[MEAM (force field)] Fe2Co3Ni3 (No. 115), +2.25% biaxial strain parallel to (001): energy relative to the unstrained cell = 8.469 meV/atom, mean in-plane stress, positive in tension = 5.069 GPa
[r²SCAN] B2 TiRu (No. 221) (remark: without LO-TO splitting): highest zone-center phonon frequency = 231 cm-1
[PBEsol] HfCoNiSi2 (I-4m2) (remark: doubtful): net magnetic moment = 0.09 μB/atom
[PBE] willemite-II Si3N4, under 20 GPa pressure: lattice constant a = 6.338 Å, density = 3.660 g/cm³, mean distance to the nearest neighbour = 1.718 Å, shortest distance from Si to another atom = 1.718 Å; vs lab value: Si3N4 (phase not stated) at ambient pressure: density = 3.19 g/cm³ (theoretical density)
[LDA] SbGaSe2Te (No. 6): density of states within about 0.2 eV of the Fermi level = 0.319 states/eV per atom
[PBEsol] AgCuGa2Se4 (No. 82), -2.25% uniaxial deformation along [110]: energy relative to the unstrained cell = 2.559 meV/atom, uniaxial stress, positive in tension = -1.580 GPa
[PBEsol] Ge5Si3 (No. 156), +1.6% uniaxial deformation along [1-100]: lattice constant a = 3.987 Å, lattice constant c = 25.82 Å, density = 4.224 g/cm³, mean distance to the nearest neighbour = 2.411 Å, shortest distance from Ge to its first shell of neighbours = 2.396 Å, longest distance from Ge to its first shell of neighbours = 2.476 Å
[PBEsol] TaNbAl6 (No. 65), -2.25% biaxial strain parallel to (010): volume = 15.0 Å³/atom
[AM05] HfZrO4 (No. 115): calculated smallest direct gap = 4.340 eV
[PBEsol] CaCoSi2O6 pyroxene, +2% axial strain along [010] at fixed cross-section: mean distance to the nearest neighbour = 1.739 Å, shortest distance from Ca to its first shell of neighbours = 2.322 Å, longest distance from Ca to its first shell of neighbours = 2.701 Å
[PBE] FeHfO3 (No. 148): net magnetic moment = 0.80 μB/atom
[PBEsol] B3PAsSb (P3m1): transverse speed of sound in a polycrystal = 4.770 km/s, elastic Debye temperature = 643.1 K
[PBEsol] Sc2In2GaN5 (No. 8): volume = 11.4 Å³/atom
[PBEsol] LaRu3Si2 (No. 191), +4.5% biaxial strain in (0001), no Poisson relaxation: density of states within about 0.2 eV of the Fermi level = 0.918 states/eV per atom, energy relative to the unstrained cell = 69.80 meV/atom, mean in-plane stress, positive in tension = 13.56 GPa
[LDA] Li2GeWO6 (R-3), +1.2% biaxial strain in the (10-10) plane: energy relative to the unstrained cell = 3.162 meV/atom, mean in-plane stress, positive in tension = 4.427 GPa
[LAK] Hf2CSi (R-3m): calculated band gap = 0.00 eV
[PBEsol] SnSi2O6 (No. 21), fixed GeSi2O6 cell: mean electron effective mass = 0.63 m_e
[PBEsol] hexagonal LiI, -1.5% biaxial strain parallel to (0001): lattice constant a = 4.428 Å, lattice constant c = 7.375 Å, density = 3.550 g/cm³, mean distance to the nearest neighbour = 2.726 Å, shortest distance from I to its first shell of neighbours = 2.726 Å, longest distance from I to its first shell of neighbours = 2.740 Å; vs lab value: LiI (P63mc): a = 4.514, c = 7.311 Å (film, X-ray diffraction); unstrained LiI (Fm-3m): density = 4.08 g/cm³ (298 K, Eu-activated)
[MACE-MPA-0 (machine-learned potential)] K4AlTaCl12 (No. 166), +0.8% biaxial strain parallel to (10-10) (remark: doubtful: it relaxed to a cell whose proportions differ from the given one's by over 8%): energy relative to the unstrained cell = 0.166 meV/atom, mean in-plane stress, positive in tension = 0.104 GPa
[CHGNet 0.3.0 (machine-learned potential)] ReMoO6 (No. 123), +2% biaxial strain parallel to (001): volume = 14.5 Å³/atom
[HSE06@PBE] WMoO6 (P4mm), +1.5% biaxial strain in the (001) plane: calculated band gap = 1.75 eV
[SevenNet-l3i5 (machine-learned potential)] Heusler Co2MnGe: volume = 11.8 Å³/atom
[LDA] SnSi2Ge3 (No. 119): elastic constant C33 = 126.8 GPa, elastic constant C44 = 62.17 GPa
[r²SCAN] SiO2 (No. 74), +1.6% biaxial strain parallel to (100): mean electron effective mass = 0.62 m_e; vs lab value: SiO2 (amorphous): electron mass = 0.5 m_e (film, tunnelling effective mass, thermally grown thin oxide, Fowler-Nordheim tunnelling)
[SCAN] HfZr2TiO8 (No. 21), [010]–[100] shear strain: +4.5%: calculated band gap = 3.44 eV
[PBEsol] SrFePt (No. 74), +1.2% uniaxial deformation along [100]: longest distance from Sr to its first shell of neighbours = 3.410 Å, mean transverse strain = -0.391 %
[PET-MAD-S 1.6 (machine-learned potential)] LiAg4Sb2 (R-3m): bulk modulus = 45 GPa
[PBEsol] Li2TaNbO6 (No. 146) (remark: doubtful): mean electron effective mass = 1.24 m_e
[LDA] chalcopyrite CdGeAs2, -0.75% biaxial strain parallel to (001): energy relative to the unstrained cell = 0.752 meV/atom, mean in-plane stress, positive in tension = -0.666 GPa
[PET-OMat-S (machine-learned potential)] Mn2FePtZn4 (No. 47), +2% uniaxial deformation along [100]: energy relative to the unstrained cell = 2.292 meV/atom, uniaxial stress, positive in tension = 2.498 GPa
[r²SCAN] K3Cd2Cl7 (No. 139): mean electron effective mass = 0.46 m_e
[PET-OMat-S (machine-learned potential)] Mn2NiCuSb2 (No. 160), -0.8% uniaxial deformation along [0001]: volume = 18.1 Å³/atom